Simulation summary

[GFN1-xTB (tight binding)] C5 Si4 Sn1 [R3m], +0.8% uniaxial strain along [0001]: electron effective mass m* = 0.63 mₑ
[DFT (PBEsol)] Al1 As1 Ga1 Sb1 [R3m], +1.5% biaxial strain in the (0001) plane: electron effective mass m* = 0.08 mₑ
[DFT-LDA] Ba1 O6 Sn1 Sr1 Zr1 [F-43m], +2% biaxial strain in the (001) plane, other dimensions held: ΔE vs. the undeformed cell = 13.09 meV/atom, direction-averaged in-plane stress σip (positive for tension) = 7.574 GPa
[MACE-MPA-0 (machine-learned potential)] Al2 S1 Se1, 2D sheet: mean in-plane stiffness (2D Young's modulus) = 71.00 N/m
[revPBE] cubic Laves phase ZrV2, +1% biaxial strain in the (110) plane: theoretical VBM–CBM gap = 0.00 eV [measured: unstrained ZrV2 (Fd-3m): band gap = 0 eV (a metal, no gap)]
[DFT (PBEsol)] TaNbSiGe [Pmm2]: N(E) within ~0.2 eV of EF = 0.399 states/eV per atom
[MACE-MPA-0 (machine-learned potential)] N2 O1 Ta1 Ti1 [Fmmm]: enthalpy of formation = -1.36 eV/atom
[DFT (PBEsol)] LiBiF6 [R-3]: bulk modulus = 16 GPa
[DFT (PBEsol)] ZrCl, sheet, -0.8% biaxial strain in its plane: mean nearest-neighbour (NN) spacing = 2.602 Å, thickness d from the bottommost to the topmost atom = 5.850 Å, smallest first-neighbour distance of chlorine = 2.602 Å, maximum distance from Cl to its first-shell neighbors = 2.602 Å
[DFT-LDA] Pt3S2Se4 [Cm], -1% uniaxial strain along [001]: cell parameter a = 11.34 Å, cell length b = 3.693 Å, lattice constant c = 7.822 Å, density = 9.788 g cm⁻³, mean nearest-neighbour (NN) spacing = 2.435 Å, smallest first-neighbour distance of sulfur = 2.390 Å
[RPBE] NaPO3 [R-3c]: theoretical lowest direct bandgap = 4.026 eV
[GFN1-xTB (tight binding)] 2H-tungsten diselenide, -1% biaxial strain in the (0001) plane (remark: without LO-TO splitting): highest-frequency Γ mode without LO–TO splitting = 314 cm-1 [measured: unstrained WSe2 (P63/mmc): highest zone-centre phonon = 310 cm⁻¹ (resonant Raman scattering)]
[r2SCAN meta-GGA] Cu1 Li1 Si1 [P-62m]: N(E) within ~0.2 eV of EF = 0.313 states/eV per atom
[LDA+SOC] Re1 S4 Zr1 [P-6m2], +1% biaxial strain in the (0001) plane: N(E) within ~0.2 eV of EF = 0.584 states/eV per atom
[DFT (PBE)] As1 K1 Mg1 [P4/nmm], -3% biaxial strain in the (100) plane: frequency of the lowest Γ-point optical mode (negative values denote imaginary frequencies) = 102.0 cm-1
[PBE+D3(BJ)] Hf4 S1 Se5 Te2 [Pm]: density = 7.717 g cm⁻³, mean nearest-neighbour (NN) spacing = 2.674 Å, cell parameter a = 6.323 Å, cell length b = 3.655 Å, lattice constant c = 13.00 Å, lattice angle β of the conventional cell = 90.05 degrees
[optB86b-vdW] Cd1 Cu1 O2 [R3m]: mean atomic volume = 13.8 Å³/atom
[PET-MAD-S 1.6 (machine-learned potential)] Hf1 N2 Ti1 [P4/nmm]: stiffness matrix element C44 = 102.8 GPa, polycrystalline Poisson's ratio ν (Hill average) = 0.247, polycrystalline longitudinal sound velocity = 6.485 km s⁻¹, polycrystalline transverse sound velocity = 3.760 km s⁻¹, ΘD (elastic) = 563.0 K
[PBE+D3(BJ)] As1 In4 P3 [R3m], -2% biaxial strain in the (0001) plane: ΔE vs. the undeformed cell = 8.842 meV/atom, direction-averaged in-plane stress σip (positive for tension) = -2.738 GPa
[r2SCAN meta-GGA] K4AgAuP2 [C2/m], C2/m order with 33% unlike pairs: theoretical VBM–CBM gap = 1.26 eV
[MACE-MPA-0 (machine-learned potential)] niobium phosphide [I41md], -3% biaxial strain in the (001) plane: frequency of the lowest Γ-point optical mode (negative values denote imaginary frequencies) = 153.2 cm-1
[DFT (PBEsol)] HfTiC2 [P-6m2]: mean atomic volume = 11.0 Å³/atom
[PET-OMat-S (machine-learned potential)] C3 Hf1 Ta2 [C2/m], +1.5% uniaxial strain along [010]: ΔE vs. the undeformed cell = 3.447 meV/atom, longitudinal stress in uniaxial tension (+) or compression (−) = 6.317 GPa
[DFT (PBE)] Pb6 S5 Se1 [P-3m1], +2.4% biaxial strain in the (0001) plane, other dimensions held: ΔE vs. the undeformed cell = 10.82 meV/atom, direction-averaged in-plane stress σip (positive for tension) = 2.539 GPa